Calculated properties

With BEEF-vdW, we obtain for Sc3RhCo2 intermetallic (I4/mmm, no. 139) a density of states within about 0.4 eV of the Fermi level of 0.493 states/eV per atom, a spin polarisation near the Fermi level of 11.32 % and a largest spin moment on one atom of 0.640 μB.

With SevenNet-l3i5 (machine-learned potential), we obtain for Rb2Sn2AsBi (P3m1, no. 156) an elastic constant C44 of 7.14 GPa, a Poisson's ratio (Hill average) of 0.310, a longitudinal speed of sound in a polycrystal of 2.257 km/s, a transverse speed of sound in a polycrystal of 1.185 km/s and an elastic Debye temperature of 116.7 K.

Calculations on Al4Ga4P5As3 (P3m1, no. 156) with PBEsol yield a hole mass (harmonic mean over directions) of 0.279 m_e.

Calculations on Zr3W2 intermetallic (I4/mmm, no. 139) (fixed Ta3W2 cell) with LDA (VWN) yield a density of states within about 0.2 eV of the Fermi level of 1.423 states/eV per atom.

Calculations on Lu3C2 (lutetium carbide) (P-3m1, no. 164) with PET-MAD-S 1.6 (machine-learned potential) yield a volume of 18.4 Å³ per atom.

Calculations on NaSr3Pd intermetallic (I4mm, no. 107) with PET-MAD-S 1.6 (machine-learned potential) yield a lowest optical phonon at the zone centre (negative if imaginary) of 60.20 cm⁻¹.

With HSE06, we obtain for ZnHg2SeTe2 (P3m1, no. 156) (at 2 GPa) a theoretical smallest direct gap of 0.208 eV.

Calculations on SrAgAl3Ga3 intermetallic (P4mm, no. 99) (under biaxial strain of -1.5% in the (100) plane) with r2SCAN yield a volume of 20.0 Å³ per atom.

With r2SCAN, we obtain for AlBiPAs (Cm, no. 8) (remark: doubtful: the gap is so narrow that the bands may be inverted) a hole mass (harmonic mean over directions) of 0.587 m_e.

Calculations on C36H30S6 (P-1, no. 2) with PBE0-1/3 yield a theoretical band gap of 2.82 eV.

Calculations on MgHg2S3 (magnesium mercury sulfide) (Cc, no. 9) (+2.4% strain applied along the [010] axis) with HSE06 yield a theoretical smallest direct gap of 1.569 eV, an energy relative to the unstrained cell of 2.319 meV/atom and a uniaxial stress, positive in tension of 1.266 GPa.

Calculations on Hg2Cd2SeTe3 (Ima2, no. 46) with PET-OMat-S (machine-learned potential) yield a transverse speed of sound in a polycrystal of 1.417 km/s and an elastic Debye temperature of 144.7 K.

With r2SCAN, we obtain for GaIn5Sb5As (P3m1, no. 156) a density of 5.556 g/cm³, a mean distance to the nearest neighbour of 2.744 Å, a lattice constant a of 4.538 Å, a lattice constant c of 22.24 Å and a mean distance from the Sb site to its 4 nearest neighbours of 2.795 Å.

When unstrained GaMnCo2 (L21 full Heusler (Cu2MnAl type), Fm-3m) is measured, the saturation moment per atom is 1.012 μB (magnetometry). Calculations on Heusler GaMnCo2 (Fm-3m, no. 225) (-0.8% strain applied along the [110] axis) with PBEsol yield a net magnetic moment of 1.02 μB per atom.

Calculations on C6Al2Cl10N2Te4 (P-1, no. 2) with PET-MAD-S 1.6+D3(BJ) (machine-learned potential) yield a shear modulus (Hill average) of 4.22 GPa, a Young's modulus (Hill average) of 11.21 GPa and a Poisson's ratio (Hill average) of 0.329.

Calculations on W2CrMn intermetallic (Fm-3m, no. 225) with rev-vdW-DF2 yield a formation energy of 0.06 eV per atom.

With HSE06, we obtain for V2Zr2C3N (R-3m, no. 166) (fixed Ti2V2C3N cell) a bulk modulus of 490 GPa.

Calculations on Y3NiZn2Al3 intermetallic (P-62m, no. 189) (-1% strain applied along the [0001] axis) with PBEsol yield a volume of 18.9 Å³ per atom.

With MACE-MPA-0 (machine-learned potential), we obtain for SrZrFe4Ge4 (strontium zirconium iron germanide) (C2/m, no. 12) (remark: doubtful: it relaxed to a cell whose proportions differ from the given one's by over 8%) a shear modulus (Hill average) of 43.06 GPa, a Young's modulus (Hill average) of 110.4 GPa, a Poisson's ratio (Hill average) of 0.281, a longitudinal speed of sound in a polycrystal of 4.494 km/s, a transverse speed of sound in a polycrystal of 2.479 km/s and an elastic Debye temperature of 323.6 K.

Calculations on In3GaAs2Sb2 (Amm2) (+2% biaxial strain in the (010) plane) with PET-OMat-S (machine-learned potential) yield an energy relative to the unstrained cell of 6.661 meV/atom and a mean in-plane stress, positive in tension of 1.654 GPa.

With r²SCAN+D3(BJ), we obtain for PtNb2Se6 (platinum niobium selenide) (C2/m, no. 12) a shortest distance from Se to its first shell of neighbours of 2.449 Å and a longest distance from Se to its first shell of neighbours of 2.740 Å.

Calculations on LiRbGeF6 (P312, no. 149) (under biaxial strain of +2% in the (11-20) plane) with PBEsol+D3 yield a volume of 15.3 Å³ per atom.

With PBEsol, we obtain for RuNi3Cu4 intermetallic (Cmm2, no. 35) a lattice constant a of 5.045 Å, a lattice constant b of 7.059 Å, a lattice constant c of 5.067 Å, a density of 9.779 g/cm³, a mean distance to the nearest neighbour of 2.470 Å and a shortest distance from Ru to its first shell of neighbours of 2.453 Å.

Calculations on Co9AuSn2 intermetallic (P-3m1, no. 164) with PBEsol yield a density of states within about 0.4 eV of the Fermi level of 1.360 states/eV per atom, a spin polarisation near the Fermi level of -69.19 % and a largest spin moment on one atom of 1.835 μB.